When LiB3 (No. 127) is calculated with PBE, the ρ is 1.76 g cm⁻³, the formation energy ΔE_cp relative to the most competing phases is -133 meV/atom, the cohesive energy is 5.33 eV per atom and the N(E_F) is 0.00 per eV per atom.
When Cs2NiCrS4 (No. 5) is calculated with r2SCAN, the magnetic moment per atom is 0.0 μB per atom.
When LiNdS2 (No. 166) is calculated with PBE, the formation energy is -1.8 eV per atom.
When GdCo3Ga2 (No. 191) is calculated with r2SCAN (remark: the magnetic order is undecided), the magnetic moment per atom is 0.7 μB per atom.
In experiments on CuAlSe2 (I-42d), the bulk modulus is 84 GPa (chalcopyrite). We ran r2SCAN on chalcopyrite CuAlSe2 (I-42d) and found that its bulk modulus B_0 is 72 GPa.
In experiments on LiAlO2 (P41212), the volume is 10.43 Å³/atom (345 K, diffraction). When LiAlO2 (I-42d) is calculated with r2SCAN, the mean atomic volume is 10 A^3/atom.
We ran r2SCAN on NaFeS2 (Cm) and found that its magnetic moment per atom is 0.0 μB per atom.
We ran PBE on NdRuSi2 (P21/m) (remark: 4f moments left out) and found that its magnetic moment per atom is 0.0 μB per atom.
When U3Ir4Ge4 (No. 8) is calculated with r2SCAN, the mean atomic volume is 19 A^3/atom.
When SrMn2O4 (No. 11) is calculated with r2SCAN+rVV10, the ρ is 5.44 g cm⁻³ and the cohesive energy is 5.34 eV per atom.
When MnVOF5 (P1) is calculated with r2SCAN+U, the calculated E_g^dir is 1.07 eV.
Measurements on TlTe (I4/mcm) find a volume of 32.37 Å³/atom (diffraction). When thallium monotelluride (TlTe) (No. 225) is calculated with r2SCAN+rVV10, the mean atomic volume is 32 A^3/atom.
We ran r2SCAN+U on BaBi2NiO6 (No. 4) and found that its max. atomic moment is 1.67 Bohr magnetons, its J_s is 0.00 T and its E(lowest non-FM order) − E(FM) is -29 meV per magnetic atom.
When LiVH4 (No. 123) (non-spin-polarized) is calculated with r2SCAN, the formation energy is -0.2 eV per atom.
When CsMnBr2Cl3 (No. 74) is calculated with r2SCAN+rVV10, the ρ is 3.53 g cm⁻³, the formation energy ΔE_cp relative to the most competing phases is 73 meV/atom and the cohesive energy is 2.98 eV per atom.
When TlAlCl4 (I41/a) is calculated with r2SCAN+rVV10, the calculated E_g^dir is 5.19 eV.
When Mn4CrS5 (No. 36) is calculated with r2SCAN, the max. atomic moment is 4.15 Bohr magnetons, the J_s is 0.06 T and the E(lowest non-FM order) − E(FM) is -146 meV per magnetic atom.
We ran PBE on Mn2IrPt (No. 225) and found that its mean atomic volume is 14 A^3/atom.
We ran r2SCAN on EuNi2Ir3 (P6/mmm) and found that its formation energy is -0.3 eV per atom.
We ran r2SCAN+D4 on Li2NbO3 (C2/m) and found that its mean atomic volume is 9 A^3/atom.
Measurements on Mn2TeO6 (trirutile, P42/mnm) find a density of 5.72 g/cm³ (powder, X-ray density). We ran r2SCAN+U on Mn2TeO6 (No. 162) and found that its ρ is 5.90 g cm⁻³, its formation energy ΔE_cp relative to the most competing phases is 128 meV/atom and its N(E_F) is 0.39 per eV per atom.
When Os2ReO6 (No. 136) is calculated with PBEsol, the magnetic moment per atom is 0.0 μB per atom.
We ran r2SCAN on lutetium oxyfluoride (LuOF) (No. 166) and found that its formation energy is -4.1 eV per atom.
We ran HSE06 on Cs2HgOBr2 (No. 12) and found that its calculated E_g^dir is 3.88 eV.